Calculated properties

rhombohedral BiO₃Y (R3̄, #148)
functional: DD-RSH-CAM with spin-orbit coupling
calculated band gap: 5.07 eV
lab value: BiO3Y (defective fluorite-type cubic, Fm-3m): smallest direct gap 3.6 eV (film, spectroscopic ellipsometry and optical transmission)

monoclinic NaS₄Ti (P2₁/c, #14)
functional: DD-RSH-CAM
calculated bandgap difference (lowest direct − fundamental, DD-RSH-CAM): 0.00 eV

Fe2CoGe (F-43m), dilute Cu solute
functional: DFT (r2SCAN)
solution energy of Cu: 0.02 eV
copper solution energy E_sol at saturation: 0.02 eV
lattice volume change per dissolved copper atom: 1.9 Å³
change in heat of solution ΔH_sol on going from the elemental reference to saturation: 0.00 eV

triclinic B₂BeO₄ (P1, #1)
functional: DFT (r2SCAN)
E_form: -2.67 eV/atom

Li9NiCo5Si5O20 (Pc)
functional: r2SCAN+U
E_form: -2.35 eV/atom

rhombohedral N₆Sc₈Zr₇(0001) slab (R3̄m, #166)
functional: DFT (r2SCAN)
γ_surf: 1.66 J/m2

cubic H₆LaLiRb₂ (Fm3̄m, #225)
functional: an estimate of Ce³⁺'s light (r2SCAN+U ΔSCF and a learned potential's force constants)
estimated Ce³⁺ Stokes shift: 0.22 eV
est. emission FWHM per band (Ce³⁺ doublet, 300 K): 284 meV

tetragonal Ba₅In₄Se₃ (I4/mmm, #139)
functional: DFT (r2SCAN)
volume per atom: 35.8 Å³ per atom